Simulation summary

Crystal & Space group & Case & Functional & Remark & Result & experiment \\
\hline
Ga$_{3}$InTe$_{2}$Se$_{2}$ & P3m1 & -1.6% biaxial strain in the (0001) plane & PBE+D3(BJ) & without LO-TO splitting & highest optical phonon frequency at Γ 294 1/cm & - \\
VTaO$_{5}$ & Pmm2 & - & r2SCAN & - & volume per atom 13 Å³ per atom & VTaO5 (Pnma): volume 16.19 Å³/atom (diffraction) \\
Zn8S2Se3Te3 & Pm & -1.5% biaxial strain in the (001) plane & PBE & - & directionally averaged hole effective mass (harmonic mean) 0.251 mₑ; elastic strain energy 4.125 meV/atom; avg. in-plane stress (+ = tension) -1.739 GPa & - \\
HfGe3O8 & Cmmm & - & PBEsol & - & volume per atom 10 Å³ per atom & - \\
magnesium metagermanate & P4mm & - & PBE+D3(BJ) & - & CBM effective mass 0.24 mₑ & - \\
GeSiO4 & Cmmm & on the lattice of SnSiO4 & PBEsol & - & lowest zone-center optical phonon frequency (negative if imaginary) 166.3 1/cm & - \\
NbTa$_{2}$AsO$_{10}$ & Amm2 & +3% biaxial strain in the (001) plane, other dimensions held & PBE & - & calculated band gap 2.4 eV & - \\
Ag$_{3}$LiCl$_{4}$ & C2/m & +1.5% biaxial strain in the (001) plane & PBE & - & lattice parameter a 13.15 Å; lattice parameter b 3.930 Å; c 6.677 Å; ρ$_{calc}$ 4.620 g/cm3; mean nearest-neighbor separation 2.703 Å; shortest bond length from Li to its first coordination sphere 2.649 Å & - \\
Sn$_{2}$AuNi$_{5}$ & Amm2 & - & PBEsol & - & DOS within ~0.2 eV of E$_{F}$ 0.601 states/eV per atom & - \\
HfZrSe4 & Pc & - & PBEsol & - & ρ$_{calc}$ 7.206 g/cm3; mean nearest-neighbor separation 2.647 Å; lattice parameter a 6.262 Å; lattice parameter b 6.659 Å; c 6.537 Å; cell angle beta (conventional cell) 98.10 degrees & - \\
AlGaO$_{3}$ & R3 & +1% biaxial strain in the (0001) plane & PBEsol & - & directionally averaged hole effective mass (harmonic mean) 1.596 mₑ; elastic strain energy 2.748 meV/atom; avg. in-plane stress (+ = tension) 4.821 GPa & - \\
Zr$_{3}$Hf$_{2}$O$_{10}$ & C2/m & +3% shear strain between [001] and [010] & PBEsol & - & CBM effective mass 0.82 mₑ & - \\
Ni$_{2}$CaAs$_{2}$O$_{8}$ & R-3 & - & PBE+U & - & maximum local spin moment 1.790 Bohr magnetons & - \\
Co$_{3}$VSi$_{8}$ & Cmmm & - & PET-OMat-S (machine-learned potential) & doubtful: it relaxed to a cell whose proportions differ from the given one's by over 8% & lowest zone-center optical phonon frequency (negative if imaginary) -129.5 1/cm & - \\
AgSn3 & Pm-3m & - & PBE & - & ρ$_{calc}$ 7.566 g/cm3; mean nearest-neighbor separation 3.302 Å; lattice parameter a 4.670 Å; mean distance d$_{avg}$ of the 12 nearest atoms from the Sn site 3.302 Å & - \\
TiWO5 & I4mm & - & CHGNet 0.3.0 (machine-learned potential) & - & volume per atom 18 Å³ per atom & - \\
3R-silver indium oxide & - & - & r2SCAN+D3(BJ) & - & calculated band gap 0.8 eV & band gap 1.9 eV (α, delafossite) \\
manganese monoselenide & Cmc2$_{1}$ & - & PBEsol & - & volume per atom 23 Å³ per atom & MnSe (P63mc): volume 24.70 Å³/atom (diffraction) \\
Zn$_{3}$Ag & P-6m2 & +3.6% biaxial strain in the (0001) plane, other dimensions held & LDA (VWN) & doubtful & DOS within ~0.2 eV of E$_{F}$ 0.246 states/eV per atom; mean magnitude of the group velocity on the Fermi surface 11.25 10⁵ m/s & - \\
α-quartz SiO2 & P3221 & - & PBEsol & - & lattice parameter a 4.958 Å; c 5.452 Å; ρ$_{calc}$ 2.579 g/cm3; mean nearest-neighbor separation 1.621 Å; shortest bond length from Si to its first coordination sphere 1.621 Å; longest Si bond length in the first coordination shell 1.625 Å & a = 4.914, c = 5.406 Å (low quartz, 298 K, synthetic, containing Li and Al in solid solution), density 2.65 g/cm³ (β-quartz (low-temperature, trigonal), 298 K) \\
Zn3SeTe2 & C222 & - & PBEsol & - & ρ$_{calc}$ 5.676 g/cm3; mean nearest-neighbor separation 2.518 Å; lattice parameter a 5.921 Å; lattice parameter b 17.73 Å; c 5.912 Å & - \\
NiPdPt$_{2}$Si$_{4}$ & Pm & -0.75% biaxial strain in the (001) plane & PBEsol & - & lattice parameter a 5.409 Å; lattice parameter b 3.484 Å; c 5.946 Å; ρ$_{calc}$ 9.893 g/cm3; mean nearest-neighbor separation 2.372 Å; shortest bond length from Pd to its first coordination sphere 2.400 Å & - \\
HgMnRbCsF$_{6}$ & I-4m2 & - & PBE+U & - & net magnetization 0.5 μ_B/atom & - \\
Ga$_{2}$La & P6/mmm & - & AM05 & - & DOS within ~0.2 eV of E$_{F}$ 0.563 states/eV per atom; mean magnitude of the group velocity on the Fermi surface 4.511 10⁵ m/s & - \\
MoWSe$_{2}$Te$_{2}$ & P3m1 & +2% biaxial strain in the (0001) plane & PW91 & - & calculated smallest valence-to-conduction band gap at the same k-point 0.941 eV & - \\
CrCu$_{2}$SiO$_{5}$ & P4/nmm & - & PBE+U & - & lattice parameter a 6.766 Å; c 4.223 Å & - \\
InAlP2 & P-4m2 & +0.8% biaxial strain in the (001) plane & PW91 & without LO-TO splitting & highest optical phonon frequency at Γ 402 1/cm & - \\
disodium carbonate & C2/m & -1.2% biaxial strain in the (001) plane & PBE & without LO-TO splitting & highest optical phonon frequency at Γ 1414 1/cm & Na2CO3 (C2/m): highest zone-centre phonon 1425 cm⁻¹ (film, 80 K, infrared absorption) \\
Zn$_{5}$MgO$_{6}$ & P-4m2 & -0.75% uniaxial strain along [100] & PET-OMAD-S (machine-learned potential) & - & volume per atom 12 Å³ per atom & - \\
VTaS$_{5}$ & I4mm & at 4 GPa & r2SCAN & - & DOS within ~0.2 eV of E$_{F}$ 0.493 states/eV per atom & - \\
aluminium diboride & P6/mmm & -3% biaxial strain in the (0001) plane & MACE-MPA-0 (machine-learned potential) & - & lowest zone-center optical phonon frequency (negative if imaginary) 197.7 1/cm & - \\
rock-salt carborundum & - & +2% biaxial strain in the (001) plane & PBEsol & - & DOS within ~0.2 eV of E$_{F}$ 0.153 states/eV per atom; mean magnitude of the group velocity on the Fermi surface 5.086 10⁵ m/s; elastic strain energy 8.434 meV/atom; avg. in-plane stress (+ = tension) 8.425 GPa & - \\